DFT results

Calculations on Li substituting for Pd (next to 2 Cu, 3 In and 7 Pd) in Pd4CuIn in C2/m (1 in 24) with GGA-PBEsol yield a N(E) within ~0.4 eV of E<sub>F</sub> of 0.511 states/eV per atom.
Calculations on Al<sub>6</sub>W<sub>4</sub>Ta in Amm2 with r²SCAN yield a mean bond length at the W site for 13-fold coordination of 2.849 Å.
Calculations on In<sub>2</sub>CuNb in P4/mmm with HSEsol yield a N(E) within ~0.4 eV of E<sub>F</sub> of 0.204 states/eV per atom.
Calculations on a (0 0 1)-oriented HgCs<sub>2</sub>Br surface in Cmcm (7.7 Å thick) with r²SCAN yield a work function φ of 1.86 eV.
With r²SCAN, we obtain for the point defect Zr<sub>Zn</sub> (site 1 of 8) in zinc(II) sulfide in P3m1 (1 out of 24) a net spin magnetization integrated over the cell of 2 μB and a largest atomic spin magnetic moment of 1.011 μB.
Calculations on a (1 1 0)-oriented NiPt<sub>4</sub>Fe<sub>5</sub> surface in Pmmm (6.5 Å thick) with PET-OMat-S (machine-learned potential) yield a surface energy per unit area of 1.82 J m⁻².
Calculations on the (10-10) surface of La2RuCo3 in P63/mmc (13.3 Å film) with GGA-PBEsol yield a work function φ of 2.41 eV.
With rev-vdW-DF2, we obtain for a sheet of InSbS4 in P2/m (2 layers) an EA of 6.27 eV.
With OFR2, we obtain for the neutral point defect Ir<sub>Al</sub> (next to 3 Al and 3 Ir) in Al<sub>3</sub>Ir<sub>2</sub>Ca<sub>2</sub> in C2/m (supercell size: 28 atoms) a N(E) within ~0.4 eV of E<sub>F</sub> of 0.512 states/eV per atom.
Calculations on the neutral point defect V<sub>Sc</sub> (site 2 of 2) in Sc<sub>6</sub>S<sub>5</sub> in C2/m (S-rich environment, 33 atoms per supercell) with DFT-LDA (remark: doubtful: it includes the strain energy of another functional's geometry) yield a formation enthalpy of -1.57 eV.
Calculations on the point defect Au<sub>Cu</sub> in CuAgF<sub>6</sub> in R-3 (1 out of 4) with r²SCAN yield a cell parameter a of 5.136 Å, a unit cell dimension c of 13.73 Å, a ⟨d<sub>NN</sub>⟩ (dopant site, 6-fold coordination) of 1.907 Å and a volume change per atom of 4.721 %.
Measurements on Ba2TiO4 (P21/c) find a formation enthalpy of -3.321 eV per atom. With r²SCAN, we obtain for monoclinic dibarium titanate an E<sub>form</sub> of -3.33 eV/atom.
Calculations on BiGaSr<sub>4</sub> in C2/c with PET-MAD-S 1.6 (machine-learned potential) yield a lowest ω<sub>opt</sub>(Γ) (< 0 if imaginary) of -70.78 cm-1.
Calculations on Zn<sub>5</sub>Ag<sub>2</sub>Rh in I4/mmm with r²SCAN yield a volume of 14.5 Å^3/atom.
Calculations on Ru2Rh2Co3 in Cm with GGA-PBEsol yield a volume of 12.4 Å^3/atom.
With r2SCAN+D3(BJ), we obtain for the neutral point defect F<sub>i</sub> in IrCdRbCl<sub>6</sub> in P312 (supercell size: 27 atoms) a net spin magnetization integrated over the cell of 1 μB and a largest atomic spin magnetic moment of 0.245 μB.
Calculations on NbW3S8 in Pm with r²SCAN yield a N(E) within ~0.4 eV of E<sub>F</sub> of 0.262 states/eV per atom.
Calculations on a (0 1 0)-oriented InCuMg<sub>4</sub> surface in C2/c (12.4 Å thick) with WC yield a work function φ of 3.34 eV.
With GGA-PBEsol, we obtain for a (1 1 0)-oriented Cu<sub>5</sub>P<sub>2</sub> surface in Ibam (10.2 Å thick) a work function φ of 4.91 eV.
Calculations on the (001) surface of AgInSn3 in C2/m (11.6 Å film) with r2SCAN+SOC (remark: doubtful: it includes the strain energy of another functional's geometry) yield a surface energy per unit area of 0.40 J m⁻².
With TM, we obtain for Al<sub>3</sub>Ag in P4/nmm a N(E) within ~0.2 eV of E<sub>F</sub> of 0.358 states/eV per atom.
With v2-sregTM, we obtain for the neutral point defect O<sub>i</sub> in Sc<sub>2</sub>YO<sub>4</sub> in Cmcm (supercell size: 42 atoms) a N(E) within ~0.4 eV of E<sub>F</sub> of 0.139 states/eV per atom.
Calculations on the neutral point defect V<sub>Se</sub> (site 7 of 7) in HgCd<sub>7</sub>Se<sub>7</sub>Te in Cm (vs. pure elements, 32 atoms/cell) with HSE (remark: doubtful: it includes the strain energy of another functional's geometry) yield a formation enthalpy of 3.12 eV.
Calculations on Au substituting for Mg in Li2MgBr4 in Cmmm (1 in 8) with MGGAC yield a net spin magnetization integrated over the cell of 1.01 μB and a largest atomic spin magnetic moment of 0.461 μB.